1. hafnium silicon telluride, 2D sheet, biaxial in-plane strain ε = +0.5%: DFT (r2SCAN) mean nearest-neighbour distance 2.770 angstrom, out-of-plane distance between the outermost atoms 6.945 angstrom, smallest first-neighbour distance of hafnium 2.780 angstrom, d_max from Hf to its first coordination shell 2.938 angstrom
2. β′-ZnAu, -2% biaxial strain parallel to (001): AM05 volume per atom 15 Å3/atom; vs experiment: unstrained ZnAu (Pm-3m): volume 15.58 Å³/atom (diffraction)
3. ZrFe2SrO6 (P4/mmm, #123), P = 16 GPa: hybrid DFT (HSE06) maximum local spin moment 0.870 Bohr magnetons
4. Cd3SiO5 (P4/nmm): MACE-MPA-0 (machine-learned potential) enthalpy of formation -1.8 eV/atom
5. Ga5In2As7 (Cm, #8), Cm ordering, 38% unlike pairs: DFT (PBE) density ρ 5.136 g/cm^3, mean nearest-neighbour distance 2.519 angstrom, lattice parameter a 13.80 angstrom, lattice parameter b 4.157 angstrom, cell parameter along the c axis 12.50 angstrom, angle between the a and c axes of the conventional cell 95.82 degrees
6. TiNaNBr (R3m, #160): DFT (PBEsol) avg. Fermi velocity v_F 1.606 10⁵ m/s, maximum local spin moment 0.654 Bohr magnetons
7. In2Ga2SSe3 (P3m1), +1.5% biaxial strain in the (0001) plane: PBE+D3(BJ) strain perpendicular to the (0001) plane -0.856 %
8. Hf2CN (P4/mmm, #123), -0.8% biaxial strain parallel to (001): DFT (PBEsol) (remark: without LO-TO splitting) maximum zone-center phonon frequency (no LO-TO splitting) 574 cm-1
9. Sn2GeSi (Pmm2, #25), +1% [001] uniaxial strain: DFT (LDA) (remark: doubtful) electronic density of states near the Fermi level (within about 0.2 eV) 0.090 states/eV per atom
10. W2SSe3 (P-3m1, #164), P = 1 GPa: PBE+D3(BJ) change in cell volume -1.781 %
11. CdBeNCl (P3m1, #156), P = 20 GPa: DFT (LDA) volume per atom 13 Å3/atom
12. TiRuS4 (Cmmm, #65), P = 5 GPa: DFT (PBE) volume per atom 18 Å3/atom